Simulation summary

Calculations on strontium cobalt iron oxide (Sr₂CoFeO₆) (space group R3̄m, rhombohedral) with r2SCAN meta-GGA yield a maximum on-site magnetic moment of 2.71 μB, a net magnetization of 0.51 T, an absolute value of the spin polarization at E_F of 100 % and a magnetic energy difference ΔE = E_other − E_FM (lowest-energy other order) of 9 meV per magnetic atom. In the lab, SrFe0.5Co0.5O3 (alloy, Pm-3m) shows a saturation moment per atom of 0.6 μB.
Calculations on SiB₂O₅ (space group I4̄, tetragonal) with r2SCAN meta-GGA yield a magnetization M of 0.00 μB/atom.